Computed values

| Crystal | Symmetry | System | Method | Cell volume per atom [A^3/atom] | experiment |
|---|---|---|---|---|---|
| SrCaPb2TeS3 | Pm, No. 6 | - | r²SCAN | 28.7 | - |
| InGaAlSb3 | Imm2, No. 44 | - | r²SCAN | 31.1 | - |
| Mg2HgZn2O5 | R3m, No. 160 | at 12 GPa | r²SCAN | 11.8 | - |
| Ru3RhSn8 | P422 | +1% biaxial strain in the (100) plane | MACE-MPA-0 (machine-learned potential) | 20.1 | - |
| AgAsO3 | C2/m, No. 12 | - | AM05 | 12.5 | AgAsO3 (Pca21): volume = 13.57 Å³/atom (diffraction) |
| Y6P3TeS2 | C2/m, No. 12 | - | PET-OMAD-S (machine-learned potential) | 22.5 | - |
| SnSiGe2 | Pmm2, No. 25 | at 3 GPa | PBEsol | 23.8 | - |
| LaFI2 | P63/mmc, No. 194 | - | rVV10 | 31.5 | - |